Simulation summary

Task: estimate the DFT-r2SCAN result for Y2Pt3Si in Cm.
Answer: calculated bandgap 0.00 eV

Q: What does r2SCAN+rVV10 give for Ru2WO7 in P-1?
A: The calculated bandgap is 0.00 eV.

Q: What does DFT-r2SCAN give for Ag4RuO5 in P-1?
A: The calculated bandgap is 0.31 eV.

Task: estimate the DFT-r2SCAN result for ZrNbWN5 in Pnma.
Answer: calculated bandgap 1.04 eV

Task: estimate the DFT-r2SCAN result for MnAl2 in C2/c (non-spin-polarized).
Answer: calculated bandgap 0.00 eV

Task: estimate the DFT-r2SCAN result for perovskite CaPbO3.
Answer: calculated bandgap 1.22 eV

Task: estimate the DFT-r2SCAN result for half-Heusler TiIrSb.
Answer: calculated bandgap 1.07 eV
Measurements on it find an optical gap of 2.4 eV (diffuse reflectance).

Q: What does DFT-r2SCAN give for LuGaO in P2_1/c?
A: The calculated bandgap is 0.00 eV.